Computed values

At the PET-OMat-S (machine-learned potential) level, Ga4InP2As3 in Imm2 (ε_[010] = -3%, uniaxial) shows a volume of 23.2 Å³ per atom.
According to DFT-PBEsol, Zn4Hg3CdSe8 in P3m1 (-0.8% (10-10) biaxial strain) has a volume of 25.2 Å³ per atom.
At the DFT-PBEsol level, TlSe-type InGaTe2 in I4/mcm (-3% biaxial strain in the (100) plane) shows a volume of 27.4 Å³ per atom.
At the DFT (LDA) level, Hg3S2Se in P6_3mc (+3% (0001) biaxial strain) shows a volume of 26.6 Å³ per atom.
In experiments on TiO2 (P42/mnm), the volume is 10.40 Å³/atom (diffraction). According to DFT-r2SCAN, TiO2 in P63/mmc has a volume of 24.3 Å³ per atom.
According to DFT-PBEsol, Cu2LuLaO6 in R32 has a volume of 10.9 Å³ per atom.
According to SevenNet-l3i5 (machine-learned potential), NbMoSi3C5 in R3m has a volume of 11.7 Å³ per atom.
According to DFT-HSE06, Ir6ZrHf2Sc3 in Cmmm has a volume of 17.1 Å³ per atom.
According to SCAN+rVV10, Pt3Se2 in R32 has a volume of 18.0 Å³ per atom.
Experimentally, Si2N2O (Cmc21) has a volume of 11.70 Å³/atom (diffraction). According to DFT-r2SCAN, Si2N2O in Cmc21 has a volume of 11.9 Å³ per atom.
When unstrained Co3Ti (Pm-3m) is measured, the volume is 11.80 Å³/atom (diffraction). According to DFT (LDA), γ′-Co3Ti (ε_[111] = +2.4%, uniaxial) (remark: doubtful) has a volume of 10.8 Å³ per atom.
According to DFT (LDA), Al6PtCo in P-6m2 has a volume of 14.4 Å³ per atom.
According to PET-OMat-S (machine-learned potential), Zn2AgSc3 in P-3m1 has a volume of 19.4 Å³ per atom.
At the PET-OMat-S (machine-learned potential) level, Ta2TiGe6 in C222 (ε_[001] = +0.8%, uniaxial) shows a volume of 16.4 Å³ per atom.
According to DFT-PBEsol, Hg4STe3 in P-43m has a volume of 32.2 Å³ per atom.
At the DFT-PBEsol level, PbV2 in I4/mmm shows a volume of 16.2 Å³ per atom.
At the PET-OMat-S (machine-learned potential) level, TaTi4Si5 in P4/mmm shows a volume of 14.8 Å³ per atom.
According to DFT-r2SCAN, Zr3HfSi8 in Cm (Cm configuration) has a volume of 16.6 Å³ per atom.
When HfO2 (P21/c) is measured, the volume is 11.53 Å³/atom (diffraction). According to DFT-PBEsol, HfO2 in P42/nmc has a volume of 10.9 Å³ per atom.
At the PET-OMat-S (machine-learned potential) level, MnFe2 in C2/m shows a volume of 11.2 Å³ per atom.
At the DFT-PBEsol level, AlInScAg in Pmmm (ε_[010] = +0.75%, uniaxial) shows a volume of 18.9 Å³ per atom.
At the MACE-MPA-0 (machine-learned potential) level, CuBaSO in Pmmm shows a volume of 20.7 Å³ per atom.
At the DFT-PBEsol level, Ti3Pd5 in P4/mmm (at 10 GPa) shows a volume of 14.3 Å³ per atom.
At the DFT-PBEsol level, InCdCu2Ag2Sc2 in P-4m2 shows a volume of 17.2 Å³ per atom.